Simulation summary

| Compound | Space group | Case | Functional | Remark | Result | observed |
|---|---|---|---|---|---|---|
| hcp Co | P63/mmc | +1% biaxial strain in the (0001) plane | PBEsol | doubtful | ⟨v_F⟩ 3.448 10⁵ m/s; E_strain 2.971 meV/atom | - |
| Ca₃CTe | No. 221 | -1.5% uniaxial strain parallel to [001] | PBEsol | - | crystallographic density D_x 3.574 g/cc; avg. NN distance r_NN 2.668 Å; minimum first-shell distance around Te 3.485 Å; maximum distance from Te to its first-shell neighbors 3.516 Å; average strain perpendicular to the loading direction 0.257 % | - |
| TiHfMoSi6 | P2 | - | PET-MAD-S 1.6 (machine-learned potential) | - | bulk modulus 153 GPa | - |
| IrCoSi₂ | No. 4 | +2% uniaxial strain parallel to [100] | PBEsol | - | cell parameter a 4.653 Å; cell length b 4.568 Å; c-axis length 4.539 Å; crystallographic density D_x 10.58 g/cc; avg. NN distance r_NN 2.366 Å; minimum first-shell distance around Co 2.323 Å | - |
| PtAgCuAl | No. 47 | at 9 gigapascals | PBE | - | mean density of states in a window of roughly ±0.2 eV centred on E_F 0.357 states/eV per atom; ⟨v_F⟩ 7.180 10⁵ m/s | - |
| BeZnSeTe | No. 156 | under biaxial strain of +1.5% in the (0001) plane | PBE+D3(BJ) | - | E_strain 3.736 meV/atom; mean in-plane stress (negative in compression) 1.959 GPa | - |
| LaCoP3 | C2/m | - | MACE-MPA-0 (machine-learned potential) | - | formation energy from the elements -0.52 eV/atom | - |
| 4H-SiC | P63mc | +1% uniaxial strain along [0001] | HSE06 | - | calculated band gap 3.13 eV | unstrained SiC (4H, P63mc): band gap 3.2 eV (298 K) |
| Sr₂RuNbO₆ | No. 87 | - | PBEsol | - | volume 12.4 Å³ per atom | - |
| Y₂AlN₃ | No. 164 | at 8 gigapascals | WC | doubtful: the gap is so narrow that the bands may be inverted | electron effective mass 0.24 mₑ | - |
| ordered Ba₀.₅Sr₀.₅Hf₀.₅Ti₀.₅O₃ | No. 216 | at 20 gigapascals | HSE06 | - | calculated band gap 4.28 eV | - |
| NaSnP | No. 129 | at the lattice parameters of NaZnP | revPBE | - | mean density of states in a window of roughly ±0.2 eV centred on E_F 0.678 states/eV per atom | - |
| Mg₂Zn₂OF₆ | No. 59 | - | PBE+D3(BJ) | - | hole effective mass (harmonic mean over directions) 2.748 mₑ | - |
| LiMn₂InTe₄ | No. 121 | - | MACE-MPA-0 (machine-learned potential) | - | lowest zone-center optical phonon frequency (negative if imaginary) 46.54 1/cm | - |
| AlScTa₂O₈ | No. 82 | - | MACE-MPA-0 (machine-learned potential) | - | lowest zone-center optical phonon frequency (negative if imaginary) 49.87 1/cm | - |
| CoNi₂ | No. 164 | [11̄00]–[0001] shear strain: +2.25% | r2SCAN+rVV10 | - | magnetic moment 1.07 μB per atom | - |
| SnMoS4 | P-6m2 | -2% biaxial strain in the (0001) plane | PBE+D3(BJ) | - | lowest zone-center optical phonon frequency (negative if imaginary) 33.07 1/cm | - |
| LiTaO3 | C2/c | -3% biaxial strain in the (100) plane | PBE0@PBE | - | calculated band gap 6.67 eV | unstrained LiTaO3 (R3c): band gap 4.7 eV |
| LiMn₃Fe₂O₈ | No. 160 | at 6 gigapascals | PBE | - | mean density of states in a window of roughly ±0.4 eV centred on E_F 0.497 states/eV per atom; spin polarization near E_F -96.13 %; largest atomic spin magnetic moment 3.078 μB | - |
| tetragonal BaTiO3 | P4mm | +1% uniaxial strain along [001], other dimensions held | vdW-DF-cx | doubtful | hole effective mass (harmonic mean over directions) 1.166 mₑ | - |
| molybdenum (Mo) | - | - | r2SCAN | - | bulk modulus 275 GPa | bulk modulus 272.5 GPa (298 K, isothermal) |
| ordered SrZr₀.₅Ti₀.₅O₃ | No. 87 | - | r2SCAN | - | volume 12.9 Å³ per atom | - |
| cesium tin(IV) iodide double perovskite | - | - | MACE-MPA-0 (machine-learned potential) | - | volume 48.2 Å³ per atom | volume 43.67 Å³/atom (293 K, diffraction) |
| manganese nickel nitride (Mn₃NiN) | No. 221 | +0.75% uniaxial strain parallel to [001] | SevenNet-l3i5 (machine-learned potential) | - | volume 11.3 Å³ per atom | unstrained Mn3NiN (Pm-3m): volume 11.74 Å³/atom (diffraction) |